- TaCo2As2 (P-3m1): hybrid DFT (HSE06) density of states within about 0.2 eV of the Fermi level 0.381 states/eV per atom, shear modulus (Hill average) 79.64 GPa, Young's modulus (Hill average) 211.0 GPa, elastic constant C11 306.0 GPa, elastic constant C12 144.4 GPa, elastic constant C13 149.9 GPa
- CsRbK2OI2 (#107): DFT (PBEsol) static dielectric constant 7.0
- CaMg2AsP (#164), 2/2 SL: PET-MAD-S 1.6 (machine-learned potential) volume 22.4 Å³ per atom
- Mg-Ni-Pt-Pd compound Mg6NiPtPd4 (#139), -0.8% strain applied along the [001] axis: AM05 density of states within about 0.4 eV of the Fermi level 0.323 states/eV per atom
- CuInAl3GaO8 (#160), -1% isotropic strain within the (0001) plane: PET-MAD-S 1.6 (machine-learned potential) energy relative to the unstrained cell 2.050 meV/atom, mean in-plane stress, positive in tension -3.366 GPa
- PdLiIn2 (Fm-3m): PBEsol+SOC density of states within about 0.2 eV of the Fermi level 0.271 states/eV per atom
- BaSrSn2N4 (barium strontium tin nitride) (#82): mBEEF mean electron effective mass 0.31 electron masses
- Ni-In compound Ni3In (#221), -2.4% strain applied along the [001] axis: DFT (LDA) density of states within about 0.2 eV of the Fermi level 1.172 states/eV per atom, mean Fermi velocity 2.131 10⁵ m/s, spin polarisation near the Fermi level -37.72 %, largest spin moment on one atom 0.226 μB
- CaTl2I4 (calcium thallium iodide) (#12), P = 2 GPa: DFT (r2SCAN) calculated band gap 3.08 eV
- Cs2KWF6 (Fm-3m): PET-MAD-S 1.6 (machine-learned potential) formation energy -2.65 eV per atom
- V3InO6 (R3): PBEsol+DMFT calculated band gap 0.63 eV
- LiLa2NbO6 (lithium lanthanum niobium oxide) (#14), -0.5% isotropic strain within the (001) plane: DFT (PBEsol) calculated band gap 3.48 eV
- InAlSb2 (indium aluminum antimonide) (#160), (0001) biaxial strain, ε∥ = +1.5%, ε⊥ = 0: GLLB-SC calculated smallest direct gap 0.764 eV
- chalcopyrite LiGaSe2: MACE-MPA-0 (machine-learned potential) volume 24.2 Å³ per atom [experimental value: LiGaSe2 (Pna21): volume 22.98 Å³/atom (diffraction)]
- TaMo3Se7Te (#156), P = 3 GPa: optB88-vdW volume 21.1 Å³ per atom
- CeSnO4 (P4/mmm), -3% biaxial strain in the (001) plane: DFT (PBEsol) volume 11.7 Å³ per atom
- Cd2SiSeS3 (P1), on the lattice of Hg2SiSeS3: hybrid DFT (HSE06) calculated band gap 2.79 eV
- Li2TlAsO4 (I-42m): hybrid DFT (HSE06) density 5.491 g/cm³, mean distance to the nearest neighbour 1.929 Å, lattice constant a 5.368 Å, lattice constant c 7.497 Å, mean distance from the O site to its first shell of neighbours 1.696 Å
- SrCaSb (strontium calcium antimonide) (#139), P = 2 GPa: LDA+SOC (remark: without LO-TO splitting) highest zone-center phonon frequency 225 cm⁻¹
- 1T-HfS2 (#164), -1.5% strain applied along the [11-20] axis: r²SCAN+D3(BJ) lowest optical phonon at the zone centre (negative if imaginary) 158.5 cm⁻¹, mean lattice thermal conductivity at 300 K 14.27 W/(m K), lattice thermal conductivity across the c axis at 300 K 19.89 W/(m K), lattice thermal conductivity along the c axis at 300 K 3.023 W/(m K), mean lattice thermal conductivity at 300 K with a single isotope of each element 14.38 W/(m K)
- Cu3AsTe2Se2 (#5), +1% strain applied along the [001] axis: DFT (r2SCAN) calculated band gap 0.00 eV
- Zr4SSe7 (P3m1): r²SCAN+D3(BJ) density 5.223 g/cm³, mean distance to the nearest neighbour 2.668 Å, lattice constant a 3.771 Å, lattice constant c 24.52 Å, mean distance from the Zr site to its 6 nearest neighbours 2.673 Å
- GeSi2 (#164), -1.5% isotropic strain within the (0001) plane: GFN1-xTB (tight binding) calculated smallest direct gap 0.789 eV
- NbVMn2 (Fm-3m), on the lattice of NbVMo2: DFT (PBEsol) (remark: doubtful) net magnetic moment 0.15 μB per atom
- V-Au-Ga compound VAuGa2 (#123): DFT (PBEsol) (remark: without LO-TO splitting) highest zone-center phonon frequency 280 cm⁻¹
- NbTa2C2 (niobium tantalum carbide) (#166): PET-OMAD-S (machine-learned potential) formation energy -0.66 eV per atom
- Zn-Al-Ga compound Zn9AlGa2 (#2): PET-OMat-S (machine-learned potential) (remark: doubtful: it relaxed to a cell whose proportions differ from the given one's by over 8%) volume 16.1 Å³ per atom
- Cs2SrPb2Se4 (cesium strontium lead selenide) (#12): DFT (PBEsol) (remark: doubtful) static dielectric constant 12.3
- Nb-Cr compound Nb7Cr (#65): DFT (r2SCAN) (remark: without LO-TO splitting) highest zone-center phonon frequency 236 cm⁻¹
- GaAl6BN8 (#216): DFT (PBEsol) mean electron effective mass 0.43 electron masses
- Mg-Ru-Zn-Ga compound MgRu2ZnGa2 (#164): DFT (r2SCAN) resistivity from phonons at 300 K (in the basal plane) 19.03 μΩ cm, resistivity from phonons at 300 K (along c) 75.19 μΩ cm, electron-phonon coupling constant λ 0.436, electrons' mean free path at 300 K 5.869 nm
- Rh-Ni-Ga compound Rh3NiGa2 (#164), +0.75% [0001]/[11-20] shear strain: hybrid DFT (HSE06) density of states within about 0.2 eV of the Fermi level 0.181 states/eV per atom, spin polarisation near the Fermi level -15.10 %, largest spin moment on one atom 1.384 μB, energy relative to the unstrained cell 0.214 meV/atom, shear stress 0.676 GPa